First-principles data

Task: estimate the r²SCAN+D3(BJ) result for XeC2O4F2 (#12) (ε_biax = -4.5% in the (100) plane).
Answer: me* 2.27 m₀

Task: estimate the hybrid DFT (HSE06) result for Lu2Ir5B4 (Fmmm).
Answer: V/N 13.4 Å^3/atom

Task: estimate the DFT (r2SCAN) result for Mg4CdSe2Te3 (#160).
Answer: me* 0.21 m₀

Task: estimate the evGW0@r²SCAN result for Ag4C4N4Te3S (Pm) (remark: doubtful).
Answer: k at 589 nm 0.000

Task: estimate the PET-MAD-S 1.6 (machine-learned potential) result for wurtzite zinc(II) oxide (applied [11-20]–[1-100] shear of +2.25%).
Answer: energy relative to the unstrained structure 0.747 meV/atom and shearing stress (τ) 0.889 GPa

Q: What does DFT (PBEsol) give for Fe2Rh3Pt2Ni (#38)?
A: The net spin moment is 0.74 μ_B/atom.

Q: What does HSE06+D3 give for C7H6N2 (#4) (0.5 GPa)?
A: The maximum first-shell N–neighbour separation r_max is 1.345 angstrom and the volume strain εV is -3.795 %.

Q: What does WC give for Na2AuGaF6 (#12) (ε_biax = -1% in the (100) plane)?
A: The calculated bandgap energy is 2.83 eV.

Q: What does HSE06+D3(BJ) give for C8H5ClN4 (#2) (3 GPa)?
A: The calculated bandgap energy is 3.45 eV.

Task: estimate the MVS result for K3CeP2S8 (#14).
Answer: net spin moment 0.07 μ_B/atom

Q: What does r²SCAN+D3(BJ) give for CH6F6N3P (#166)?
A: The heat of formation is -1.47 eV atom⁻¹.

Task: estimate the MACE-MPA-0 (machine-learned potential) result for Ni7GaAs2 (#139) (ε_biax = +1% in the (001) plane).
Answer: V/N 12.8 Å^3/atom

Q: What does SCAN give for Bi2Te3 (bismuth(III) telluride) (#166) (remark: doubtful: it includes the strain energy of another functional's geometry)?
A: The heat of formation is 0.03 eV atom⁻¹.
When it is measured, the formation enthalpy is -78.7 kJ/mol (hexagonal, 298 K).

Q: What does hybrid DFT (HSE06) give for K2Li2HfSe4 (C2/m)?
A: The θD from elastic constants is 244.4 K.

Task: estimate the Stillinger-Weber (force field) result for Cd4ZnSeTe4 (I-4m2).
Answer: lowest Γ-point phonon frequency excluding acoustic modes (imaginary reported as negative) 40.41 1/cm

Q: What does PET-OMAD-S (machine-learned potential) give for Pb2Sn2STe3 (P4/mmm)?
A: The lowest Γ-point phonon frequency excluding acoustic modes (imaginary reported as negative) is -116.9 1/cm.

Q: What does WC give for Fe2Pt (#164)?
A: The net spin moment is 2.00 μ_B/atom.

Q: What does DFT (r2SCAN) give for CoPtAgCu (#25)?
A: The calculated bandgap energy is 0.00 eV.

Task: estimate the DFT (LDA) result for Zr2Ag (#139).
Answer: calculated bandgap energy 0.00 eV

Task: estimate the DFT (r2SCAN) result for Co3AgCu2 (P3m1).
Answer: V/N 12.3 Å^3/atom

Task: estimate the DFT (LDA) result for Na2H16SO12 (#2) (ε_biax = +2.25% in the (001) plane, all other strains zero).
Answer: me* 0.53 m₀

Q: What does DFT (PBEsol) give for chalcopyrite magnesium silicon nitride (ε_biax = -1.2% in the (001) plane)?
A: The unit-cell parameter a is 4.553 angstrom, the c is 8.145 angstrom, the density ρ is 3.163 g/cm³, the mean nearest-neighbor separation is 1.835 angstrom, the minimum first-shell coordination distance d_min of Si is 1.753 angstrom and the maximum first-shell Si–neighbour separation r_max is 1.753 angstrom.
Experimentally, unstrained MgSiN2 (Pna21) has a density of 3.12 g/cm³ (X-ray density, X-ray powder diffraction).

Q: What does hybrid DFT (HSE06) give for Co3Al (#123) (remark: doubtful: it includes the strain energy of another functional's geometry)?
A: The heat of formation is -0.39 eV atom⁻¹.

Q: What does hybrid DFT (HSE06) give for Pd2HfGe2 (#139) (remark: doubtful: it includes the strain energy of another functional's geometry)?
A: The heat of formation is -0.59 eV atom⁻¹.

Task: estimate the DFT (r2SCAN) result for CrB-type NbB (Cmcm) (-2% uniaxial strain along [100]).
Answer: unit-cell parameter a 3.230 angstrom, cell parameter along the b axis 8.779 angstrom, c 3.183 angstrom, density ρ 7.631 g/cm³, mean nearest-neighbor separation 2.142 angstrom and minimum first-shell coordination distance d_min of Nb 2.393 angstrom
Experimentally, NbB (Cmcm) has a = 3.297, b = 8.722, c = 3.165 Å (on the paper's own axes). Experimentally, unstrained NbB (Cmcm) has a density of 7.5 g/cm³ (theoretical (X-ray) density).

Q: What does DFT (r2SCAN) give for ZrPtGe (Pnma)?
A: The DOS within ~0.4 eV of EF is 0.244 states/eV per atom.

Task: estimate the DFT (r2SCAN) result for Cu2SbSn (#65).
Answer: density ρ 8.107 g/cm³, mean nearest-neighbor separation 2.926 angstrom, unit-cell parameter a 6.344 angstrom, cell parameter along the b axis 7.587 angstrom, c 3.128 angstrom and mean distance between the antimony site and the 12 closest atoms 3.001 angstrom

Task: estimate the OFR2 result for Ag2HgSnSTe3 (Cm).
Answer: V/N 30.4 Å^3/atom

Task: estimate the r²SCAN+rVV10 result for CTl4Cl6O (#160).
Answer: density ρ 5.274 g/cm³, mean nearest-neighbor separation 2.497 angstrom, unit-cell parameter a 11.08 angstrom, c 9.407 angstrom and mean distance between the Tl site and its first-shell neighbors 2.934 angstrom

Q: What does DFT (LDA) give for SrCuMnGe2 (#22) (ordered F222 structure) (remark: not the ground state)?
A: The calculated bandgap energy is 0.00 eV.

Task: estimate the DFT (r2SCAN) result for SnGe4Si7 (#8).
Answer: V/N 22.1 Å^3/atom

Task: estimate the hybrid DFT (HSE06) result for Ga2SeSTe (Cc).
Answer: strong-absorption edge at α = 10 × 10⁴ cm⁻¹ 3.216 eV, spectral reflectance at 589 nm 20.79 %, index of refraction at 589 nm 2.676, k at 589 nm 0.000, index of refraction at 193 nm 2.398 and k at 193 nm 2.092